Simulation summary

| Crystal | Space group | System | measured | Theory | Result |
|---|---|---|---|---|---|
| TlBiSe2 (thallium bismuth selenide) | R-3m | start: HSE06 | - | G0W0@HSE06 with spin-orbit coupling | margin of the class by G0W0 0.06 eV; inversion energy by G0W0 (negative if inverted) 0.06 eV |
| V5Ge3B | P63/mcm | - | - | PBEsol+DMFT at 600 K with a fixed double counting, paramagnetic | paramagnet's gap by DMFT 0.0 eV; mass enhancement by DMFT 1.30; electronic heat capacity coefficient γ by DMFT, per formula unit 21.0 mJ/(mol K²); instantaneous local moment by DMFT 1.862 μB; lasting local moment by DMFT 0.30 μB |
| intermetallic BaPd2In (102) surface | Pnma | - | - | DFT-LDA | surface energy 0.94 J/m² |
| Cd2TeSe | P-4m2 | - | - | HSEsol | computed least direct gap 1.26 eV; computed band gap with spin-orbit coupling 1.01 eV; density 5.80 g/cm³; energy above competing phases 15 meV/atom |
| intermetallic Th2TiAl3 (01-15) surface | R-3m | - | - | DFT (r2SCAN) | surface energy 1.59 J/m² |
| AlSrSi5O2N7 | P1 | - | - | AFQMC on the volume (with the RPA's size correction) | bulk modulus by AFQMC 148.9 GPa; volume by AFQMC 12.21 Å³ per atom; correction by AFQMC to the volume 0.0 % |
| intermetallic Fe3Pd13 (100) surface | P4/mmm | - | - | DFT (r2SCAN) | surface energy 1.81 J/m² |
| SrSi7N10 | Pc | - | - | r2SCAN+rVV10 | density 3.34 g/cm³; energy above competing phases 22 meV/atom; cohesive energy 6.01 eV/atom |
| Ca4ZnO5 (calcium zinc oxide) | I4 | - | - | r2SCANh | computed least direct gap 4.84 eV; density 3.91 g/cm³; energy above competing phases 63 meV/atom |
| intermetallic AgZnAl | P21/m | - | - | DFT (r2SCAN) | density 7.07 g/cm³; energy above competing phases 26 meV/atom; cohesive energy 2.65 eV/atom; states at Fermi level 0.12 per eV per atom |
| NbVGaC (niobium vanadium gallium carbide) | P-3m1 | - | - | DFT (r2SCAN) | shear modulus 107 GPa; Young's modulus 269 GPa |
| MgBeTe2 | I-42d | - | - | r2SCAN+rVV10 | energy of formation -0.71 eV per atom |
| Ba3Bi2TeO9 | P-3c1 | - | volume = 16.41 Å³/atom (diffraction) | DFT (r2SCAN) | volume 16.5 Å³ per atom |
| Li6Ti2O7 (lithium titanium oxide) | C2/c | - | - | G0W0 with the Bethe-Salpeter equation (from r2SCAN) | computed optical gap by G0W0 and the Bethe-Salpeter equation 4.38 eV; energy of the lowest direct exciton by G0W0 and the Bethe-Salpeter equation 4.42 eV; computed binding energy of the exciton that the optical gap counts 1.04 eV |
| Zn4MnS5 | P3m1 | - | - | hybrid DFT (HSE06) | computed band gap 3.08 eV |
| MgNi4O8 (magnesium nickel oxide) | R-3m | - | - | hybrid DFT (HSE06) | largest atomic moment 1.71 μB; magnetisation 0.00 T; lead of parallel spins over the best other order -5 meV per magnetic atom |